First-principles data

high-BaSi₂O₅ | DFT-HSE06 | calculated E_g 6.57 eV
Mn₆Fe₄Ge₅Si (Cm) | DFT-r2SCAN | calculated E_g 0.00 eV
silver sulfide (Ag₂S₃) (C2/c) | DFT-HSE06 | calculated E_g 1.46 eV
BP (R3m) | DFT-HSE06 | calculated E_g 2.05 eV [measured: BP (zinc blende, F-43m): band gap 2.0 eV]
calcium bismuth oxide (CaBi₄O₉) (P3̄) | DFT-HSE06 | calculated E_g 0.51 eV
Sr₈AgIn₁₄SbSe₁₆S₁₆ (Pm) | HSEsol | calculated E_g 1.36 eV
Ca₂NbO₄F (Pnma) | DFT-HSE06 | calculated E_g 5.08 eV
calcium magnesium aluminum carbide (CaMgAl₄C₄) (P3̄m1) | DFT-HSE06 | calculated E_g 1.66 eV
calcium bismuth niobium oxide (Ca₂BiNbO₆) (R3) | DFT-HSE06 | calculated E_g 4.06 eV
rock-salt SrTe (Fm3̄m), no spin | r2SCAN+rVV10 | calculated E_g 2.08 eV [measured: SrTe (Fm-3m): smallest direct gap 3.6 eV (optical spectroscopy)]
Ca₄Ag₄Bi₄Ge₄(OH)₃Se₁₄Cl (P1̄) | DFT-HSE06 | calculated E_g 1.17 eV
BiSbClF₇ (P1̄) | DFT-HSE06 | calculated E_g 5.26 eV
magnesium aluminum tin phosphide (MgAl₂SnP₄) (Pc) | DFT-HSE06 | calculated E_g 2.04 eV
lutetium yttrium telluride (Lu₆Y₄Te₁₅) (C2/m) | DFT-HSE06 | calculated E_g 1.17 eV
zinc aluminum selenide (ZnAl₂Se₄) (I4̄) | DFT-HSE06 | calculated E_g 3.36 eV [measured: band gap 3.68 eV (single crystal, 10 K, direct, from A exciton series limit, E||c, excitonic reflection spectra)]
Lu₃V₇SbSiO₂₄ (P1) | DFT-HSE06 | calculated E_g 2.67 eV
Mg₄Zn₂As₃N₉ (Cmc2₁) | DFT-HSE06 | calculated E_g 3.71 eV
bismuth zinc rhenium oxide (BiZnReO₆) (P2₁2₁2) | DFT-r2SCAN | calculated E_g 2.06 eV
barium bismuth oxide (Ba₁₃Bi₁₁O₃₆) (P1̄) | DFT-r2SCAN | calculated E_g 0.00 eV
sodium zinc sulfide (Na₄Zn₃S₅) (Pnma) | DFT-r2SCAN | calculated E_g 2.64 eV
sodium tungsten oxide (NaWO₃) (Pnma) | DFT-HSE06 | calculated E_g 0.00 eV
KB4CN3 (P63/mmc) | DFT-r2SCAN | calculated E_g 1.98 eV
ordered Sn₀.₇₅Ge₀.₂₅O₂ (P4̄2₁m) | DFT-r2SCAN | calculated E_g 1.70 eV
strontium copper silicide (SrCuSi) (Immm) | DFT-r2SCAN | calculated E_g 0.00 eV
Sr3Ca(O2)4 (I4/mcm) | DFT-HSE06 | calculated E_g 4.85 eV
LiGeSi₃As₄ (P2/m) | r2SCAN+rVV10 | calculated E_g 0.93 eV
CeZr₆Sn₁₆TcO₄₈ (C2/m) | DFT-HSE06 | calculated E_g 2.86 eV
Sr3SnNb8O24 (C2) | DFT-HSE06 | calculated E_g 3.12 eV
Bi2Sn4SiO13 (C2/c) | DFT-HSE06 | calculated E_g 2.90 eV
Sc2MoSi2 (P4/mbm) | DFT-r2SCAN | calculated E_g 0.00 eV
intermetallic MnFe₂Hg (P4/nmm) | DFT-r2SCAN | calculated E_g 0.00 eV
cesium zinc tin sulfide (Cs₂Zn₃Sn₂S₈) (C2) | DFT-HSE06 | calculated E_g 2.59 eV